Calculated properties

With DFT-PBEsol, we obtain for HfN (space group P6<sub>3</sub>/mmc) (started as P63/mmc) a formation energy of -1.95 eV/atom. Measurements on HfN (Fm-3m) find a formation enthalpy of -369.3 kJ/mol, or -1.914 eV/atom (298 K). Calculations on HfTiGe<sub>2</sub>Si<sub>2</sub> (space group F222) with PW91 (remark: doubtful: it includes the strain energy of another functional's geometry) yield a formation energy of -0.42 eV/atom. Calculations on NbCl<sub>5</sub> (space group P2<sub>1</sub>/c) with PET-OMat-S (machine-learned potential) (remark: doubtful: it includes the strain energy of another functional's geometry) yield a formation energy of -1.43 eV/atom. When NbCl5 (C2/m) is measured, the formation enthalpy is -797.7 kJ/mol (at 298 K). With DFT (LDA), we obtain for Ga<sub>2</sub>NP (space group P-6m2) (remark: doubtful: it includes the strain energy of another functional's geometry) a formation energy of 0.37 eV/atom. With DFT-PBEsol, we obtain for LiVCl4 (space group I41md) a formation energy of -1.43 eV/atom. Calculations on CdZrN<sub>2</sub> (space group R-3m) with vdW-DF-cx yield a formation energy of -0.87 eV/atom. Calculations on Ga<sub>5</sub>SbP<sub>6</sub> (space group P3m1) with DFT-PBEsol yield a formation energy of -0.22 eV/atom. Calculations on Pb<sub>2</sub>Si<sub>3</sub>C<sub>3</sub>Sn<sub>2</sub> (space group R3m) with DFT (LDA) (remark: doubtful: it includes the strain energy of another functional's geometry) yield a formation energy of 0.45 eV/atom.